DFT results

PET-OMat-S (machine-learned potential) run on PtNiSi in F-43m, external pressure of 20 GPa finished: mean atomic volume = 13 Å^3/atom
PET-MAD-S 1.6 (machine-learned potential) run on V2O3 in R-3m, under biaxial strain of -1.6% in the (0001) plane finished: mean atomic volume = 18 Å^3/atom; vs measured: unstrained V2O3 (R-3c): volume 9.88 Å³/atom (diffraction)
GFN1-xTB (tight binding) run on GeSi2N4 in P21/m, +1% uniaxial strain along [001] finished: mean atomic volume = 12 Å^3/atom
SCAN run on delta-TiN finished: mean atomic volume = 9 Å^3/atom; vs measured: volume 9.49 Å³/atom (diffraction)
MACE-MPA-0 (machine-learned potential) run on In2AlPAs2 in P3m1 finished: mean atomic volume = 26 Å^3/atom
PET-OMat-S (machine-learned potential) run on Sr2AlTaO6 in C2/m finished: mean atomic volume = 12 Å^3/atom
GGA-PBEsol run on GaBNP in P3m1, external pressure of 10 GPa finished: mean atomic volume = 11 Å^3/atom
GFN1-xTB (tight binding) run on PbSi5C3Ge3 in P3m1 finished: mean atomic volume = 18 Å^3/atom
PET-MAD-S 1.6 (machine-learned potential) run on BaZn2CTe in P3m1 finished: mean atomic volume = 22 Å^3/atom
GGA-PBEsol run on VCrRu2N4 in P3m1 finished: mean atomic volume = 9 Å^3/atom
GGA-PBEsol run on Fe6AlAsN2 in I-42m finished: mean atomic volume = 10 Å^3/atom
GGA-PBEsol run on CuFeOS in Pm finished: mean atomic volume = 13 Å^3/atom; vs measured: CuFeOS (P4/nmm): volume 15.78 Å³/atom (296 K, diffraction)
rev-vdW-DF2 run on AlGaSe2Te in R3m finished: mean atomic volume = 24 Å^3/atom
PET-OMat-S (machine-learned potential) run on CuMnSe2 in P3m1 finished: mean atomic volume = 22 Å^3/atom
GGA-PBEsol run on MnNb2O6 in P4_2/mnm, uniaxial strain ∥ [110]: +1.6% finished: mean atomic volume = 12 Å^3/atom; vs measured: unstrained MnNb2O6 (Pbcn): volume 11.73 Å³/atom (diffraction)
MACE-MPA-0 (machine-learned potential) run on CdMn2ZnTe4 in Cm, +1% biaxial strain in the (001) plane finished: mean atomic volume = 33 Å^3/atom